Calculated properties

According to rev-vdW-DF2, a two-dimensional (2D) nanosheet of Pb₃SnO₄ (space group Pm) (2-layer slab) has a calculated bandgap of 1.65 eV.
At the r²SCAN level, the (100) surface of TiRuO4 (space group P-421m) (9.3 Å film) shows a near-Fermi-level density of states (DOS, window half-width ≈ 0.2 eV) of 0.592 states/eV per atom.
According to PBE+U, a (110)-oriented surface of beta-manganese pyrovanadate (10.2 Å thin film) has a magnetic moment of 0.91 μB per atom.
At the PBEsol level, a neutral Ge vacancy (site 2 of 2) in Sn3Ge2SiN8 (space group Pm) (28-atom cell) shows a total spin moment m_s of the cell of 4.001 μB.
According to rSCAN, LiCo₃Fe₃Si₂Ge₂ (space group R3m) (remark: doubtful: it includes the strain energy of another functional's geometry) has a mixing enthalpy with respect to R3m LiCo₃Fe₃Ge₄ and R3m LiCo₃Fe₃Si₄ of 7.59 meV per atom.
At the MACE-MPA-0 (machine-learned potential) level, rutile iridium oxide shows an atomic volume of 11.1 Å³/atom. Measurements on IrO2 (P42/mnm) find a volume of 10.68 Å³/atom (diffraction).
According to WC, an iron substitutional in silver (space group Fm-3m) (1 of 27 replaced) (remark: doubtful: it includes the strain energy of another functional's geometry) has a substitution energy of 1.42 eV.
According to PBEsol, a (10-10)-oriented surface of yuanjiangite (AuSn) (15.0 Å thin film) has a mean NN distance of 2.792 Å, a z_max − z_min of the slab's atomic positions of 13.41 Å and a smallest interatomic separation of 2.751 Å.
According to PBE, a (10-10)-oriented surface of 2H-gallium phosphide (13.3 Å thin film) has a calculated bandgap of 1.36 eV. In experiments on GaP (P63mc), the band gap is 2.19 eV (nanostructure, film, 10 K, photoluminescence excitation).
At the optB86b-vdW level, an antimony-for-platinum substitution in PtCuAsS₂ (space group Cmc2₁) (1 of 6 replaced) shows a near-Fermi-level density of states (DOS, window half-width ≈ 0.4 eV) of 0.228 states/eV per atom.
At the optB86b-vdW level, Y₄SeSTe₄ (space group Imm2) shows an atomic volume of 34.3 Å³/atom.
At the PBEsol level, a (010)-oriented surface of Pt₂AgCu₃ (space group Amm2) (5.5 Å thin film) (remark: doubtful) shows a near-Fermi-level density of states (DOS, window half-width ≈ 0.2 eV) of 0.587 states/eV per atom.
At the MACE-MPA-0+D3(BJ) (machine-learned potential) level, cubic BaSnO3 (space group Pm-3m) shows an atomic volume of 14.4 Å³/atom. In experiments on it, the volume is 13.87 Å³/atom (diffraction).
According to PBE, Ru2FeSi (space group Fm-3m) has a magnetic moment of 0.97 μB per atom.
At the r²SCAN level, a (010)-oriented surface of Ta₃CN₂ (space group Cm) (8.9 Å thin film) shows a surface energy σ of 3.07 J/m^2.
According to r2SCAN+rVV10, a (001)-oriented surface of W₂MoSi₆ (space group C222) (13.2 Å thin film) has a surface energy σ of 2.38 J/m^2.